Simulation summary

InGa₂Al₃Sb₆ [No. 156] (+2% isotropic strain within the (112̄0) plane) was studied in EV93, where its calculated band gap equals 0.18 eV. YTiNi₄Ga₂ [No. 187] (in the YScNi₄Ga₂ lattice) was studied in AM05, where its calculated band gap equals 0.00 eV. YAlCO [R-3m] was studied in DFT-PBEsol, where its calculated band gap equals 0.54 eV. Within HISS+SOC, tricalcium divanadate (Ca₃V₂O₈) [No. 12] is found to have a calculated band gap of 5.84 eV. Experiment gives Ca3V2O8 (R3c) a band gap of 3.55 eV (powder, UV-vis diffuse reflectance).